Computed values

When Ni6BSi2 (P-62m) is measured, the volume is 10.38 Å³/atom (diffraction). According to SevenNet-0 (machine-learned potential), Ni6BSi2 [P-62m, #189] has a volume per atom of 10.3 Å^3/atom.
According to DFT (PBE), W4Mo3N7 [P-6m2] (P-6m2 order with 21% unlike pairs) (remark: doubtful: it includes the strain energy of another functional's geometry) has a formation energy per atom of -0.20 eV/atom.
At the PET-OMat-S (machine-learned potential) level, TiSi4C5 [P3m1] shows an isotropic shear modulus μ (Hill approximation) of 107.7 GPa, an E_Hill of 272.1 GPa, an elastic stiffness constant C11 of 408.2 GPa, an elastic stiffness constant C12 of 100.7 GPa, an elastic stiffness constant C13 of 63.40 GPa and an elastic stiffness constant C33 of 451.1 GPa.
According to PET-OMat-S (machine-learned potential), HfTa3C4 [Pmmm, #47] has an isotropic shear modulus μ (Hill approximation) of 185.2 GPa and an E_Hill of 458.3 GPa.
At the DFT (PBEsol) level, B2 NiGa (ε_biax = -3% in the (110) plane) shows a D_calc of 9.292 g/cm3, an avg. NN distance r_NN of 2.414 Å, a distance from nickel to the closest atom in its first coordination shell of 2.414 Å, a first-shell Ni bond distance (max.) of 2.511 Å and an ε_⊥ (normal to the (110) plane) of 2.838 %.
According to DFT (PBE), Mg2SO [P4/mmm, #123] (ε_biax = -0.5% in the (001) plane) has a volume per atom of 14.0 Å^3/atom.
According to r2SCAN meta-GGA, cubic perovskite CaMoO3 (in the SrMoO3 lattice) has a softest optical mode frequency at q = 0 (negative if unstable) of -71.45 cm-1.
According to DFT-LDA, trisilver arsenide [Pmm2, #25] has a volume per atom of 16.8 Å^3/atom.